red bronze KMo3O9 [C2/m]
functional: optB86b-vdW
cell volume per atom: 13.6 Å^3/atom
expt.: volume 13.59 Å³/atom (diffraction)

cubic bismuth germanate [No. 220], at the r2SCAN+rVV10 geometry
functional: DFT-r2SCAN
remark: of the electrons alone, at long wavelengths
refractive index: 2.06
birefringence: 0.000
expt.: refractive index 2.15 (mean index)

rock-salt strontium oxide [No. 225]
functional: r2SCAN0
cell volume per atom: 16.9 Å^3/atom
expt.: volume 17.18 Å³/atom (diffraction)

FeB-type zirconium monosilicide
functional: revTPSS
enthalpy of formation: -1.08 eV/atom
expt.: formation enthalpy -35 kcal/mol, or -0.759 eV/atom (B27 orthorhombic)